At the PBEsol level, PtNi3Co2Si6 (No. 6) shows a volume of 11.7 Å³/atom.
At the optB88-vdW level, YC (F-43m) shows a density of states within about 0.2 eV of the Fermi level of 1.051 states/eV per atom, a mean Fermi velocity of 3.466 10⁵ m/s and an energy relative to the Cmcm structure of 361.7 meV/atom.
At the r2SCAN level, Ge2SnS2Te (No. 156) shows a density of 5.055 g/cm³, a mean distance to the nearest neighbour of 2.682 Å, a lattice constant a of 4.002 Å, a lattice constant c of 10.79 Å and a mean distance from the Ge site to its 6 nearest neighbours of 2.890 Å.
At the r2SCAN+D3(BJ) level, W2TaS6 (No. 8) shows an energy of formation of -1.07 eV/atom.
At the PBEsol level, Ag2Se3 (Immm) (on the lattice of Ag2Te3) shows a density of states within about 0.2 eV of the Fermi level of 0.669 states/eV per atom.
At the PBEsol level, Au2Nb (No. 191) ((0001) biaxial strain, ε = +2%) (remark: doubtful) shows a mean Fermi velocity of 5.513 10⁵ m/s.
In experiments on Li3N (P6/mmm), the volume is 11.36 Å³/atom (diffraction). According to PBEsol, α-lithium nitride has a volume of 10.9 Å³/atom.
At the r2SCAN level, Ni2CoGe4 (No. 12) (cell parameters taken from CoPt2Ge4) shows a mean distance to the nearest neighbour of 2.443 Å and a mean distance from the Ni site to its 9 nearest neighbours of 2.644 Å.